First-principles data

GGA-PBEsol predicts that 10H-zinc monosulfide (-2% uniaxial deformation along [1-100]) has a mean transverse strain of 0.619 %. GGA-PBEsol predicts that InScN2 (P3m1, #156) has an energy of formation of -0.93 eV per atom. MACE-MPA-0 (machine-learned potential) gives TaZrCN (P4/mmm, #123) a bulk modulus of 321 GPa. DFT-LDA predicts that WTa7CN5 (Amm2, #38) has a density of states within about 0.4 eV of the Fermi level of 0.373 states/eV per atom. DFT-LDA gives LiSbS2 (Pmmm, #47) (under 4 GPa pressure) a density of states within about 0.2 eV of the Fermi level of 0.436 states/eV per atom and a mean Fermi velocity of 4.940 10⁵ m/s. PBEsol+SOC predicts that Ta2NbC3 (P-3m1, #164) has a density of states within about 0.2 eV of the Fermi level of 0.330 states/eV per atom. GGA-PBE predicts that GaIn2AsSb2 (P3m1, #156) (under 6 GPa pressure) has a volume of 28.8 Å³ per atom. MACE-MPA-0 (machine-learned potential) gives TiNbN2 (Fd-3m) a volume of 10.2 Å³ per atom. GGA-PBE predicts that SnKCsCl6 (F-43m, #216) (-1.6% uniaxial deformation along [001]) has a mean electron mass of 0.60 electron masses. HSE06 hybrid DFT gives SnSiC2 (P3m1, #156) (-1.2% equibiaxial strain in (0001)) a computed smallest direct gap of 2.433 eV. DFT-LDA gives MoTaTe4 (Pm, #6) (remark: doubtful: it includes the strain energy of another functional's geometry) an energy of formation of -0.31 eV per atom. GGA-PBE predicts that C1b MnNiSb (+1.2% uniaxial deformation along [001]) has a net moment of 1.33 μB per atom. Measurements on unstrained MnNiSb (F-43m) find a saturation moment per atom of 1.283 μB. SCAN predicts that rock-salt InN (Fm-3m) (+0.75% shear strain between [110] and [001]) has an energy relative to the unstrained cell of 0.281 meV/atom and a shear stress of 0.965 GPa. GFN1-xTB (tight binding) gives zinc-blende SnGe (under 6 GPa pressure) (remark: without LO-TO splitting) a top optical phonon of 261 cm⁻¹. GGA-PBE predicts that zinc tin trioxide (R3c, #161) has a volume of 11.8 Å³ per atom. r2SCAN meta-GGA gives Zr2Hf3C5 (C2/m, #12) a volume of 12.7 Å³ per atom. MACE-MPA-0+D3(BJ) (machine-learned potential) predicts that Al4ZnMgO8 (F-43m, #216) has a volume of 9.5 Å³ per atom. PET-OMat-S (machine-learned potential) predicts that half-Heusler PtMgSb has a volume of 21.4 Å³ per atom. PET-OMat-S (machine-learned potential) gives FeRuBi2O6 (R3, #146) (+1% equibiaxial strain in (0001)) a volume of 13.3 Å³ per atom. SevenNet-0 (machine-learned potential) gives In2TeP (R-3m, #166) (remark: without LO-TO splitting) a top optical phonon of 119 cm⁻¹. GFN1-xTB (tight binding) gives a two-dimensional crystal of MoWSe4 (uniaxially strained in-plane by +1.5%, normal to a shortest lattice vector) a lowest optical phonon at the zone centre (negative if imaginary) of 87.83 cm⁻¹. r2SCAN meta-GGA predicts that 2H-carborundum has an energy of formation of -0.36 eV per atom. Experiment gives SiC (phase not stated) a formation enthalpy of -15 kcal/mol (298 K). MACE-MPA-0 (machine-learned potential) predicts that NbZr2HfO8 (P2/m, #10) has a shear modulus (Hill average) of 94.03 GPa, a Young's modulus (Hill average) of 250.5 GPa, a Poisson's ratio (Hill average) of 0.332, a longitudinal speed of sound in a polycrystal of 7.168 km/s, a transverse speed of sound in a polycrystal of 3.595 km/s and an elastic Debye temperature of 538.7 K. DFT-LDA predicts that Ni2GeSi (P21/m, #11) (-1.2% equibiaxial strain in (001)) has a density of states within about 0.2 eV of the Fermi level of 0.282 states/eV per atom.